GGA-PBE run on NiMn in P4/mmm, #123, keeping the NiPt lattice finished: net spin moment = 2.15 Bohr magnetons per atom
GGA-PBE run on FeCoB in Ima2, #46 finished: net spin moment = 0.97 Bohr magnetons per atom
r²SCAN run on CdMnCl4, 2D sheet, strained +2.4% along both in-plane axes finished: net spin moment = 0.83 Bohr magnetons per atom
PBE+U run on NaLa4MnO8 in Cmmm, #65 finished: net spin moment = 0.00 Bohr magnetons per atom
GGA-PBE run on RuRhCo2 in P3m1, #156, (0001) biaxial strain, ε = +1.5% finished: net spin moment = 0.79 Bohr magnetons per atom
r²SCAN run on Ca2YMn3O8 in P4/mmm, #123 finished: net spin moment = 0.86 Bohr magnetons per atom
r²SCAN run on CsCl-type MnZn, (001) biaxial strain, ε = -3.6% finished: net spin moment = 0.00 Bohr magnetons per atom
PBE+U run on CdNiCr3O8 in R-3m, #166 finished: net spin moment = 0.61 Bohr magnetons per atom
HSE run on RbYCr2O6 in P4/mmm, #123, FM spin arrangement finished: net spin moment = 0.40 Bohr magnetons per atom
GGA-PBE run on Hf4Ni3Sb2As6 in P-4m2, #115 finished: net spin moment = 0.00 Bohr magnetons per atom
GGA-PBE run on Mn3Ni3AsP2 in P-6, #174, (0001) biaxial strain, ε = +2.4% finished: net spin moment = 0.80 Bohr magnetons per atom
GGA-PBE run on CrSn2 in P6422, #181 (remark: not the ground state) finished: net spin moment = 1.05 Bohr magnetons per atom
PBE+U run on LiZnMnF6 in P321 finished: net spin moment = 0.44 Bohr magnetons per atom
GGA-PBE run on K2AgCoF6 in Fm-3m, +1% biaxial strain in the (001) plane, other dimensions held (remark: doubtful: the cells may differ in a second way, such as a distortion that only some of them made, so their differences needn't come from the stated change) finished: net spin moment = 0.33 Bohr magnetons per atom
DFT-LDA run on Sr2TiMnO6 in Fm-3m, #225, shear strain of +1.8% between the [001] and [110] directions finished: net spin moment = 0.30 Bohr magnetons per atom
TPSS run on Sr2TiRuO6 in P4/mmm, at 3 GPa finished: net spin moment = 0.12 Bohr magnetons per atom
GGA-PBE run on IrRhCo2 in R-3m, #166, shear strain of +1.5% between the [0001] and [1-100] directions finished: net spin moment = 0.90 Bohr magnetons per atom
LDA+U run on Sr2CoMoO6 in Fm-3m, #225 finished: net spin moment = 0.30 Bohr magnetons per atom
GGA-PBE run on zircon gadolinium vanadate, under biaxial strain of +2% in the (110) plane, other dimensions fixed finished: net spin moment = 1.17 Bohr magnetons per atom
PBE+U run on Bi2RuFeO6 in R3 finished: net spin moment = 0.60 Bohr magnetons per atom
rVV10 run on α-molybdenum trichloride in C2/m, #12, (001) biaxial strain, ε = -3.6% finished: net spin moment = 0.00 Bohr magnetons per atom
rVV10 run on 1T-chromium disulfide finished: net spin moment = 0.69 Bohr magnetons per atom
DFT-LDA run on WCo3PtPd3 in P-4m2, #115 finished: net spin moment = 0.38 Bohr magnetons per atom
r²SCAN run on Fe2CoPd in P4/mmm, #123, (001) biaxial strain, ε = -1.5% finished: net spin moment = 2.05 Bohr magnetons per atom
GGA-PBE run on ε-Fe3Ge finished: net spin moment = 1.61 Bohr magnetons per atom; vs lab value: saturation moment per atom 1.637 μB (hexagonal DO19, 5 K, VSM magnetometry)
vdW-DF-cx run on FeTaP2I2 in P-6m2, #187, (0001) biaxial strain, ε = +1.6% finished: net spin moment = 0.24 Bohr magnetons per atom
PBEsol+U run on iron oxyfluoride (FeOF) in Pmn21, #31, under biaxial strain of -3.6% in the (001) plane, other dimensions fixed finished: net spin moment = 0.00 Bohr magnetons per atom
GGA-PBE run on Fe5Pd in P-3m1, #164 finished: net spin moment = 2.27 Bohr magnetons per atom
rev-vdW-DF2 run on nickel bromide (NiBr2) in P-3m1, #164, initially C2/m finished: net spin moment = 0.67 Bohr magnetons per atom
GGA-PBEsol run on PtMn in P4/mmm, #123, shear strain of +1.5% between the [100] and [001] directions finished: net spin moment = 0.00 Bohr magnetons per atom
PW91 run on VFeC in P3m1, #156, under uniaxial strain of -0.8% in the [0001] direction finished: net spin moment = 0.38 Bohr magnetons per atom
GGA-PBEsol run on BaMn2Sb2 in I4/mmm, #139 (remark: not the ground state) finished: net spin moment = 1.41 Bohr magnetons per atom